Computed values

According to PET-OMat-S (machine-learned potential), orthorhombic TaTiSi$_2$ [Pmmm] has a frequency of the lowest Γ-point optical mode (negative values denote imaginary frequencies) of -58.52 1/cm. According to TASK, CsGeCl3 [Pm-3m] (on the lattice of CsGeBr3) has a harmonic average of the effective mass of holes over crystal directions of 0.189 mₑ. At the r2SCAN meta-GGA level, monoclinic La$_2$Lu$_2$N$_3$F$_3$ [Pm] (-2% equibiaxial strain in (001)) shows a calculated direct gap E$_g$,dir of 2.356 eV. According to DFT (PBEsol), chalcopyrite zinc tin arsenide has a frequency of the lowest Γ-point optical mode (negative values denote imaginary frequencies) of 58.59 1/cm. At the MACE-MPA-0 (machine-learned potential) level, Ga2Al2SiO8 [C2/m] shows a modulus of rigidity (Hill average) of 86.49 GPa, a Hill Young's modulus E$_H$ of 222.3 GPa, a polycrystalline Poisson's ratio ν (Hill average) of 0.285, a polycrystalline longitudinal elastic wave velocity v$_l$ of 8.209 km s⁻¹, a transverse wave speed c$_T$ in a polycrystalline solid of 4.500 km s⁻¹ and a θ$_D$ from the mean sound velocity of 683.2 K. According to PBEsol+D3, matlockite-type BaFCl [P4/nmm] (at 2 GPa) has an electron effective mass m* of 0.56 mₑ. According to HSE06@PBE, hexagonal Al$_3$InN$_4$ [P6$_3$mc] (+3% equibiaxial strain in (0001)) has a calculated direct gap E$_g$,dir of 3.533 eV. At the r2SCAN meta-GGA level, monoclinic ZrTi$_6$N$_7$ [C2/m] (+1.6% equibiaxial strain in (001)) shows a cell parameter a of 13.48 Å, a unit-cell edge length b of 3.082 Å, a unit cell dimension c of 7.401 Å, a mass density of 5.570 g/cc, a mean nearest-neighbour distance of 2.120 Å and a minimum first-shell coordination distance d$_{min}$ of Ti of 2.082 Å. According to DFT (PBE), InAl2N3 [P3m1] (on the lattice of GaAl2N3) has a frequency of the lowest Γ-point optical mode (negative values denote imaginary frequencies) of 90.99 1/cm and an average high-frequency dielectric constant of 5.361. As measured, InN (P63mc) has a volume of 15.39 Å³/atom (diffraction). At the DFT-LDA level, zinc blende indium nitride shows a volume of 15 Å3/atom. According to DFT (PBEsol), tetragonal Pb$_2$ZrNbO$_6$ [P4/mmm] (+3% axial strain along [001] at fixed cross-section) has a mean nearest-neighbour distance of 2.211 Å, a minimum first-shell coordination distance d$_{min}$ of O of 2.038 Å and a distance from O to its farthest first-shell neighbor of 2.167 Å. At the DFT (PBEsol) level, CoAlCu2 [P4mm] (on the lattice of CoNiCu2) shows a mean nearest-neighbour distance of 2.437 Å and an average of the 12 shortest interatomic distances from the Al site of 2.485 Å. At the r2SCAN meta-GGA level, Mn3Co [P4/mmm] shows a N(E) within ~0.2 eV of E$_F$ of 1.069 states/eV per atom, a Fermi-surface average of v$_F$ of 2.795 10⁵ m/s, a spin polarisation near the Fermi level of 14.84 % and a maximum atom-resolved spin moment of 3.405 Bohr magnetons. According to DFT (PBE), trigonal Ti$_2$HfCN$_2$ [P3m1] (+3% axial strain along [0001] at fixed cross-section) has a N(E) within ~0.4 eV of E$_F$ of 0.358 states/eV per atom, an energy relative to the unstrained structure of 13.37 meV atom⁻¹ and an axial stress under uniaxial loading (tensile positive) of 13.23 GPa. At the LAK level, rhombohedral SnTiN$_2$ [R-3m] (at a pressure of 15 GPa) shows a N(E) within ~0.2 eV of E$_F$ of 0.157 states/eV per atom and a Fermi-surface average of v$_F$ of 2.753 10⁵ m/s. At the BLYP level, monoclinic nickel tungstate [P2/c] (uniaxial strain ∥ [100]: +2.4%) shows a net spin moment of 0.3 Bohr magnetons per atom. At the DFT (PBE) level, vacancy-ordered double perovskite Cs2PdCl6 [Fm-3m] shows a calculated energy band gap of 1.4 eV. According to PBE+D3(BJ), monoclinic Bi$_2$Sb$_4$Se$_2$Te$_7$ [C2/m] (uniaxial strain ∥ [010]: +2.4%) has a distance from Sb to its farthest first-shell neighbor of 3.103 Å and a mean transverse strain ε$_{trans}$ of -0.813 %. At the DFT (PBEsol) level, rhombohedral PbRuP$_2$ [R3m] (at a pressure of 6 GPa) shows a volume of 21 Å3/atom. According to HSE06@PBE, hexagonal Al$_2$InGaO$_6$ [P-6m2] has a calculated energy band gap of 3.3 eV. At the DFT (PBEsol) level, cubic La$_2$ScInO$_6$ [Fm-3m] shows an E$_{form}$ of -2.9 eV/atom. At the DFT (PBE) level, trigonal V$_2$STe$_2$ [P3m1] (-3.6% equibiaxial strain in (0001)) shows a volume of 21 Å3/atom. At the DFT (PBEsol) level, Pb3Si5C4Ge4 [P3m1] (at 5 GPa) shows a N(E) within ~0.4 eV of E$_F$ of 0.194 states/eV per atom. At the DFT-LDA level, orthorhombic FeCoNi$_2$ [Pmmm] (-1% equibiaxial strain in (001)) shows a N(E) within ~0.2 eV of E$_F$ of 0.844 states/eV per atom, a Fermi-surface average of v$_F$ of 2.910 10⁵ m/s, a spin polarisation near the Fermi level of -65.18 % and a maximum atom-resolved spin moment of 2.754 Bohr magnetons. Experiment gives unstrained SiO2 (phase not stated) a band gap of 9.0 eV (indirect). According to rSCAN, orthorhombic silica [Pccn] (+1% equibiaxial strain in (100)) has a calculated energy band gap of 6.3 eV. According to PBE+D3(BJ), monoclinic MgSn$_3$Zn$_2$O$_6$ [Pm] (-1.5% equibiaxial strain in (001)) has an energy relative to the unstrained structure of 2.576 meV atom⁻¹ and a ⟨σ$_∥$⟩ (tension positive) of -1.608 GPa. According to DFT (PBEsol), monoclinic MgZnW$_2$O$_8$ [P2] (uniaxial strain ∥ [001]: +0.5%) (remark: doubtful) has a harmonic average of the effective mass of holes over crystal directions of 2.333 mₑ. According to DFT (PBEsol), monoclinic ScInN$_2$ [Cm] (uniaxial strain ∥ [100]: -1.2%) has a cell parameter a of 13.93 Å, a unit-cell edge length b of 3.245 Å, a unit cell dimension c of 6.462 Å, a mass density of 6.577 g/cc, a mean nearest-neighbour distance of 2.229 Å and a minimum first-shell coordination distance d$_{min}$ of In of 2.249 Å. According to PET-OMAD-S (machine-learned potential), cubic Mg$_4$ZrN$_4$ [P-43m] (+0.5% equibiaxial strain in (001)) has an energy relative to the unstrained structure of 0.535 meV atom⁻¹ and a ⟨σ$_∥$⟩ (tension positive) of 1.295 GPa. At the DFT (PBE) level, a sheet of Mo2SSe3 (remark: doubtful) shows an ionization potential (IP) of 5.3 eV. At the DFT (PBEsol) level, trigonal Ge$_{11}$C [P3m1] (+1.6% equibiaxial strain in (0001)) shows a volume of 22 Å3/atom. According to r2SCAN+rVV10, orthorhombic Pb$_2$BiTaO$_6$ [Amm2] (+1.6% equibiaxial strain in (001)) has a calculated energy band gap of 2.0 eV.